Calculated properties

Mg₃Zn₄S₂Se₅ (space group #160) | PET-OMAD-S (machine-learned potential) | volume per atom 22.9 Å³ per atom
intermetallic Mg₂ScNi (space group #185) | PBE | volume per atom 18.6 Å³ per atom
hafnium tungsten molybdenum nitride HfWMo₂N₄ (space group #12) | r2SCAN | volume per atom 10.5 Å³ per atom
monoclinic indium digermanate | PBEsol | volume per atom 13.0 Å³ per atom [experiment: volume = 12.73 Å³/atom (300 K, diffraction)]
Al₂PAs (space group #160), biaxial ε∥ = +2.4%, (0001) plane | PBEsol | volume per atom 22.4 Å³ per atom
caesium silver antimony bromide (space group #123), at 6 GPa | MACE-MPA-0 (machine-learned potential) | volume per atom 31.0 Å³ per atom
sodium chromium oxide (space group #12), biaxial ε∥ = -1.5%, (001) plane | MACE-MPA-0 (machine-learned potential) (remark: doubtful) | volume per atom 10.6 Å³ per atom
indium thallium selenide InTlSe₂ (space group #140) | LDA | volume per atom 24.7 Å³ per atom [experiment: volume = 27.77 Å³/atom (diffraction)]